Computed values

* ordered Mg0.5Zn0.5O (Cm, no. 8): PBE0@PBE calculated band gap Eg 4.57 eV; vs experimental value: Mg0.5Zn0.5O (alloy, P63mc): band gap 4.5 eV (film)
* ordered Sn0.5Ge1.5Pb (I-4m2, no. 119), +3% uniaxial strain parallel to [100]: PET-MAD-S 1.6 (machine-learned potential) volume 31.5 Å3/atom
* YInO3 (R3c): WC calculated band gap Eg 2.66 eV; vs experimental value: YInO3 (P63cm): band gap 3.8 eV (powder, diffuse reflectance edge)
* Sn3Pb3Si2 (P3m1, no. 156): SevenNet-l3i5 (machine-learned potential) volume 35.1 Å3/atom
* CdPb4S5 (P-6m2, no. 187): HSE06@PBE calculated band gap Eg 0.60 eV
* TbFe10Si2 (Immm): GGA-PBE enthalpy of formation -0.24 eV atom⁻¹
* bulk Janus 3R-MoSSe, P = 2 GPa: GW (G0W0 from PBE) calculated band gap Eg 0.91 eV; vs experimental value: MoSSe (P3m1): band gap 1.96 eV (film, 1 layer, 13 K, scanning tunnelling spectroscopy)
* AuNi2Sn (Fm-3m, no. 225): revPBE volume 15.3 Å3/atom
* In8SeSTe6 (Cmm2), at 1 GPa: r²SCAN longest Te–X distance (X = first-shell neighbor) 2.826 Å, volume change -3.943 %
* Ba2PbHf3O9 (P4/mmm), -0.75% biaxial strain in the (110) plane: PET-OMat-S (machine-learned potential) volume 14.5 Å3/atom
* AlBNAs (P-6m2, no. 187), lattice parameters set to GaBNAs values: PBE+D3(BJ) calculated lowest direct band-gap energy E_dir 0.630 eV
* CoNiCu2 (P4mm, no. 99): RPBE density of states N(E) averaged over approximately EF ± 0.2 eV 0.699 states/eV per atom, spin polarization ratio near the Fermi energy -52.71 %, highest spin magnetic moment among all atomic sites 1.633 Bohr magnetons
* TaTiCo6Al4 (Pmm2), -1% biaxial strain in the (001) plane: GGA-PBE volume 12.4 Å3/atom
* ZrSiC2 (P3m1, no. 156): PET-OMAD-S (machine-learned potential) enthalpy of formation -0.04 eV atom⁻¹
* IrCo2Ni (P4/mmm, no. 123): GGA-PBEsol (remark: not the ground state) intraband plasma frequency ωp (E ∥ c) 5.042 eV, product of resistivity and electron mean free path, averaged over directions 5.301 10⁻¹⁶ Ω m², basal-plane ρλ 4.720 10⁻¹⁶ Ω m², ρλ along the c-axis 7.033 10⁻¹⁶ Ω m²
* MoGeO4 (Cmmm): r²SCAN magnetization M 0.00 μ_B/atom
* PbSiGe2 (P3m1, no. 156), biaxial ε∥ = +0.75%, (0001) plane: GGA-PBE cell length a 4.230 Å, lattice constant c 7.063 Å, density 5.773 g cm⁻³, average nearest-neighbor distance 2.524 Å, min. Pb–1NN distance 2.693 Å, longest Pb–X distance (X = first-shell neighbor) 2.785 Å
* Zn3CTe (Pmmm, no. 47), P = 4 GPa: GGA-PBE density of states N(E) averaged over approximately EF ± 0.2 eV 0.205 states/eV per atom
* Nd2S3 (P-3m1, no. 164): GGA-PBEsol enthalpy of formation -1.97 eV atom⁻¹; vs experimental value: Nd2S3 (phase not stated): formation enthalpy -281.8 kcal/mol (298 K)
* BP (P63/mmc, no. 194): rVV10 (remark: doubtful: the gap is so narrow that the bands may be crossed or inverted) calculated lowest direct band-gap energy E_dir 0.179 eV; vs experimental value: BP (F-43m): smallest direct gap 4.25 eV (film, photo- and electroreflectance)
* AgCuAl2 (P4mm, no. 99), under uniaxial strain of +3% in the [100] direction, other dimensions fixed: GGA-PBEsol (remark: doubtful) energy difference ΔE with respect to the unstrained lattice 5.341 meV/atom
* PbZn2PSb (P4mm), at 1 GPa: r²SCAN volume change -2.122 %
* ordered InTe0.5Se0.25S0.25 (P3m1, no. 156): PBE+D3(BJ) (remark: doubtful: the gap is so narrow that the bands may be inverted) me* 0.06 m_e
* SiH (P-3m1): LDA direction-averaged hole mass mh (harmonic mean) 0.276 m_e